Computed values

Crystal  Symmetry  Case  Method  Result  measured
cupric chloride  C2/c  -  r2SCAN+D4  maximum magnetic moment on an individual atom 0.57 μ_B; μ_0M_s 0.00 T; energy advantage of parallel spin alignment over the best alternative arrangement -2 meV per magnetic atom  CuCl2 (C2/m): ordered moment 0.5 μB (for Cu, at 2 K, by neutron diffraction, on a powder)
ZnCrF₄  C2/m  -  r2SCAN+U  formation energy -2.6 eV per atom  -
CeYCSe  R3m  -  DFT (PBE)  crystal density 6.34 g/cc; formation energy with respect to competing phases -15 meV/atom; atomisation energy per atom 5.86 eV per atom; electronic DOS g(EF) 0.74 per eV per atom  -
Th₂NF₅  I4₁/amd  -  HSE06 hybrid DFT  theoretical bandgap energy 5.0 eV  -
CsRbNaSb  F-43m  -  HSE06 hybrid DFT  theoretical minimum direct energy gap 1.47 eV  -
LiCrVO3  C2  -  PBE+U  maximum magnetic moment on an individual atom 2.44 μ_B; μ_0M_s 0.00 T; energy advantage of parallel spin alignment over the best alternative arrangement -153 meV per magnetic atom  -
Mg₉S₈F₂  R3̄m  -  DFT (PBE)  average volume per atom 17 Å³ per atom  -
La₄Co₃TiO₁₂  P1̄  -  r2SCAN+U  magnetic moment 0.1 μB/atom  -
VMnBC  Cmcm  -  r2SCAN meta-GGA  G 203 GPa; tensile modulus 484 GPa  -
ThMn₂Si₂  I4/mmm  double counting: fixed, kelvin: 600  PBEsol+DMFT at 600 K with a fixed double counting, paramagnetic  gap in the paramagnetic DMFT spectral function 0.0 eV; maximum single-axis long-lived local moment of the paramagnetic phase from DMFT 2.6 μ_B; largest instantaneous local magnetic moment along one axis from DMFT 3.04 μ_B  -
Mg2CdZnS4  Pm  -  HSEsol  theoretical minimum direct energy gap 3.19 eV; crystal density 3.33 g/cc; formation energy with respect to competing phases 37 meV/atom  -
Nb₂V₃Ir  R3̄m  -  r2SCAN meta-GGA  average volume per atom 15 Å³ per atom  -
RhTe₆I₃  R3̄c  -  r2SCAN+D4  energy change ΔE on giving off solid I 0.31 eV per atom  -
KBaMn₄P₄  P4/mmm  double counting: fixed, kelvin: 600  PBEsol+DMFT at 600 K with a fixed double counting, paramagnetic  gap in the paramagnetic DMFT spectral function 0.0 eV; maximum single-axis long-lived local moment of the paramagnetic phase from DMFT 3.1 μ_B; largest instantaneous local magnetic moment along one axis from DMFT 3.40 μ_B  -
cadmium perrhenate  P3̄m1  -  r2SCANh  average volume per atom 18 Å³ per atom  -
alpha-Cs3Sb2Cl9  P-3m1  -  r2SCAN meta-GGA  theoretical bandgap energy 2.5 eV  optical gap 2.86 eV (295 K, UV-vis absorption)